Calculated properties

- BiVO8Se2 in No. 14: revPBE+D3 length of lattice vector a 6.803 angstrom, cell parameter along the b axis 7.194 angstrom, lattice constant c 27.315 angstrom, β angle 89.76 deg
- buetschliite (K2CaC2O6): AM05 compression modulus 40 GPa; vs observed: bulk modulus = 48.8 GPa (single crystal, 298 K, single-crystal synchrotron XRD in helium to 6 GPa)
- D019 InSc3: PBEsol formation energy from the elements -0.33 eV atom⁻¹
- NaCl-type lithium bromide, structure from r2SCAN relaxation: AFQMC cohesive energy E_coh 3.32 eV atom⁻¹; vs observed: cohesive energy = 149 kcal/mol
- vacancy-ordered double perovskite cesium tin(IV) iodide: r2SCANh formation energy from the elements -1.10 eV atom⁻¹
- α-alumina in No. 167: revTPSS length of lattice vector a 4.783 angstrom, lattice constant c 13.039 angstrom; vs observed: a = 4.766, c = 13.01 Å (diffraction)
- AuI in P42/ncm: revTPSS formation energy from the elements 0.07 eV atom⁻¹; vs observed: formation enthalpy = 0.2 kcal/mol, or 0.0043 eV/atom (298 K)
- cubic Laves phase Ir2Gd: r2SCANh total magnetic moment per atom 2.37 μB/atom; vs observed: saturation moment per atom = 2.3 μB (MgCu2 type, 0 K)
- rock-salt rubidium hydride in No. 225: revPBE+D3 volume 26.9 Å³ per atom; vs observed: volume = 27.50 Å³/atom (diffraction)
- naquite (iron monosilicide): HSEsol length of lattice vector a 4.452 angstrom; vs observed: a = 4.484 Å (cubic B20, 300 K, powder x-ray diffraction)
- pyrite FeS2 in Pa-3: LDA single-crystal elastic constant C33 487 GPa, single-crystal elastic constant C44 133 GPa, single-crystal elastic constant C66 133 GPa; vs observed: C44 = 105.2 GPa (pyrite, single crystal, 298 K)
- silver niobate (AgNbO3) in No. 57, structure from r2SCAN relaxation: HSE06 calculated energy band gap 3.16 eV; vs observed: band gap = 2.8 eV (polycrystal, UV-vis absorption)